Simulation summary

## Bi6S2Se2Te5 (C2/m)
r²SCAN+D3(BJ) results
theoretical min. direct gap: 0.826 eV

## LiTaS3 (lithium tantalum sulfide) (Pnma, #62)
CAM-B3LYP results
theoretical min. direct gap: 4.118 eV

## Mg5SSeTe3 (R3m, #160), +1.2% uniaxial strain along [1-100]
GGA-PBEsol results
theoretical min. direct gap: 1.542 eV

## HfTi2SnS8 (hafnium titanium tin sulfide) (P3m1, #156), at 2 GPa
HSE06+D3 results
theoretical min. direct gap: 1.302 eV
directionally averaged hole effective mass (harmonic mean): 0.855 m_e

## MgGeS3 (Pnma, #62)
HSE results
theoretical min. direct gap: 1.136 eV
median optical transition energy: 4.109 eV

## Ge3Bi2Te6 (R-3m, #166), +5.4% shear strain between [1-100] and [0001]
DFT-LDA results
theoretical min. direct gap: 0.643 eV
measured: unstrained Ge3Bi2Te6 (R-3m): band gap = 0.24 eV (0 K, intrinsic conductivity against temperature)

## C26H34N4 (P-1, #2)
r²SCAN+rVV10 results
theoretical min. direct gap: 1.897 eV

## Hg4SSe2Te (P-4m2), on the lattice of Cd4SSe2Te
ωB97X results
theoretical min. direct gap: 4.084 eV

## Zr4Pt4SnGeSi2 (Pm, #6), +2.4% uniaxial strain along [001], other dimensions held
GGA-PBEsol results
theoretical min. direct gap: 1.094 eV

## CsMgBiCl6 (P312), at 3 GPa
vdW-DF-C09 results
theoretical min. direct gap: 3.578 eV

## Rb2Na2Li2SbP (Pm, #6)
HSE results
theoretical min. direct gap: 1.438 eV
median optical transition energy: 3.483 eV

## O1-NiO2 (P-3m1, #164)
rVV10+SOC results
theoretical min. direct gap: 1.067 eV

## C11H15CuCl2N2O2 (P1, #1)
PBEsol0 results
theoretical min. direct gap: 2.210 eV

## Bi4Se3Te3 (R3m, #160), +0.8% uniaxial strain along [11-20]
DFT-LDA results
theoretical min. direct gap: 0.252 eV

## C4H7BrINTe2 (Cc, #9)
HSE results
theoretical min. direct gap: 2.781 eV
directionally averaged hole effective mass (harmonic mean): 2.299 m_e

## Ga5AlB2N8 (P3m1), at 12 GPa
DFT-LDA results
theoretical min. direct gap: 3.074 eV

## Cu2InAlO4 (P2/m), +0.5% biaxial strain in the (100) plane
r²SCAN results
theoretical min. direct gap: 1.484 eV

## C10H2F4O2Se (P-1, #2)
HSE06+D3 results
theoretical min. direct gap: 4.118 eV

## Bi2YS4Cl (C2/m, #12)
DSH results
theoretical min. direct gap: 2.952 eV

## SrPdCl6 (strontium palladium chloride) (R-3, #148)
HSE results
theoretical min. direct gap: 2.669 eV
Hill shear modulus: 9.53 GPa
Hill Young's modulus E_H: 24.77 GPa
elastic stiffness constant C11: 31.87 GPa
elastic stiffness constant C12: 10.50 GPa
elastic stiffness constant C13: 15.83 GPa

## Zn2Sb2O7 (C2/m)
QSGW results
theoretical min. direct gap: 5.287 eV

## C11H17NO3 (P1, #1)
evGW@r²SCAN results
theoretical min. direct gap: 8.584 eV

## Gd2S3-type Sc2O3 (Pnma, #62)
HSE results
theoretical min. direct gap: 4.042 eV
total energy with respect to the Pbca structure: 117.9 meV per atom
measured: Sc2O3 (cubic, Ia-3): band gap = 6.0 eV

## Ba3As2Sb (P-62m, #189), -1.2% biaxial strain in the (10-10) plane
GW (G₀W₀@r²SCAN) results
theoretical min. direct gap: 1.330 eV